Simulation summary

[MACE-MPA-0 (machine-learned potential)] Ga7NP3As3 [R3m]: volume per atom = 20.8 Å^3/atom
[GGA-PBEsol] tetragonal ScPt5Sb [P4/mmm]: volume per atom = 17.0 Å^3/atom
[GGA-PBEsol] triclinic Mn5FePt2Ni8 [P-1], -2% equibiaxial strain in (001): volume per atom = 11.2 Å^3/atom
[r2SCAN meta-GGA] AgSnGe2Te4 [P2/m]: volume per atom = 27.2 Å^3/atom
[rev-vdW-DF2] triclinic H3Se2 [P1], external pressure of 2 GPa: volume per atom = 14.5 Å^3/atom
[GGA-PBEsol] tetragonal ordered AlSb0.5P0.5 [I-42d], external pressure of 2 GPa: volume per atom = 24.9 Å^3/atom
[r2SCAN meta-GGA] LiTiIrSn [F-43m]: volume per atom = 15.5 Å^3/atom
[HSE06 hybrid DFT] RuAl2 [Fddd], -1% biaxial strain in the (001) plane: volume per atom = 13.4 Å^3/atom
[SevenNet-l3i5 (machine-learned potential)] orthorhombic CaAgZnSi2 [F222], F222 ordering: volume per atom = 18.7 Å^3/atom
[PET-OMAD-S (machine-learned potential)] monoclinic NbWGe2Si2 [C2/m], external pressure of 10 GPa: volume per atom = 13.9 Å^3/atom
[GGA-PBEsol] orthorhombic In3S4 [Cmmm], under uniaxial strain of -3% in the [010] direction: volume per atom = 22.0 Å^3/atom; vs experimental value: unstrained In3S4 (Fd-3m): volume = 22.02 Å³/atom (diffraction)
[DFT-LDA] hexagonal CrB (chromium monoboride) [P63/mmc]: volume per atom = 8.7 Å^3/atom; vs experimental value: CrB (Cmcm): volume = 8.50 Å³/atom (diffraction)
[MACE-MPA-0 (machine-learned potential)] monoclinic ScBiRu2O6 [C2/m]: volume per atom = 12.1 Å^3/atom
[HSE12s] hexagonal EuMg5 [P6/mmm]: volume per atom = 27.9 Å^3/atom; vs experimental value: EuMg5 (P63/mmc): volume = 28.07 Å³/atom (diffraction)
[r2SCAN+D3(BJ)] monoclinic SrBi2O4 [C2/m]: volume per atom = 17.9 Å^3/atom
[BEEF-vdW] Hf4MnPd3 [P4/mmm]: volume per atom = 17.8 Å^3/atom